Fr2AsIBr4 (I4mm) by PET-MAD-S 1.6 (machine-learned potential) => lowest zone-center optical phonon frequency (negative if imaginary) 25.05 cm-1
RbNaTeCl6 (P312) by r2SCAN => lowest zone-center optical phonon frequency (negative if imaginary) 20.49 cm-1, average high-frequency dielectric constant 2.764, mean long-wavelength refractive index 1.663, refractive index difference ne − no -0.064
InGa4P3Sb2 (R3m), +3% biaxial strain in the (0001) plane by r2SCAN => lowest zone-center optical phonon frequency (negative if imaginary) 39.92 cm-1
BiInO3 (Pna2_1, #33), under biaxial strain of -1.2% in the (001) plane by PBEsol => lowest zone-center optical phonon frequency (negative if imaginary) 63.97 cm-1, average high-frequency dielectric constant 6.144, mean long-wavelength refractive index 2.479
wurtzite CdS (P63mc), -2.25% uniaxial strain along [1-100], other dimensions held by HISS+SOC => lowest zone-center optical phonon frequency (negative if imaginary) 44.27 cm-1
Cl4CsH2K (I422, #97) by PBEsol => lowest zone-center optical phonon frequency (negative if imaginary) 33.41 cm-1, average high-frequency dielectric constant 2.561, mean long-wavelength refractive index 1.600, refractive index difference ne − no -0.115
Ce3OY (Pm-3m, #221), at a pressure of 0.5 GPa by HSE06 => lowest zone-center optical phonon frequency (negative if imaginary) 114.8 cm-1
vacancy-ordered double perovskite Cl6Rb2Sn by r2SCAN => lowest zone-center optical phonon frequency (negative if imaginary) 28.64 cm-1, average high-frequency dielectric constant 2.738, mean long-wavelength refractive index 1.655, refractive index difference ne − no 0.000; vs expt.: refractive index = 1.665 (powder, at 589 nm, grain immersion in white light)
Fe2Hf3Ni (P4/mmm, #123), uniaxially strained by +3% along [100] by MACE-MPA-0 (machine-learned potential) => lowest zone-center optical phonon frequency (negative if imaginary) 53.75 cm-1
S5SnTeZr2 (P1, #1) by rVV10 => lowest zone-center optical phonon frequency (negative if imaginary) 41.84 cm-1
Al3Ga2InN6 (Cm, #8), under biaxial strain of -1.5% in the (001) plane by PBEsol => lowest zone-center optical phonon frequency (negative if imaginary) 135.9 cm-1, average high-frequency dielectric constant 5.407, mean long-wavelength refractive index 2.325
Co2HfSi2 (I4/mmm, #139), under biaxial strain of -1% in the (110) plane by HSE06 => lowest zone-center optical phonon frequency (negative if imaginary) 141.7 cm-1